Computed values

YRhZn, (10-10) film, approximately 12 Å thick, indexed in the ordered unit cell, with Ir on the outermost Rh sites
functional: HSE06
calculated band gap: 0.00 eV

delafossite ScCuO<sub>2</sub> (space group R-3m, rhombohedral), Nb incorporated on the Sc sublattice, substitution level 1/7
functional: DD-PBE0
remark: doubtful: the run may have ended in a false, metastable or unconverged electronic or spin state
calculated widest gap near the Fermi level: 1.677 eV
calculated gap between filled and empty levels: 0.000 eV
lab value: undoped ScCuO2 (3-layer polytype, R-3m): optical gap 3.88 eV (powder, UV-vis absorption spectra)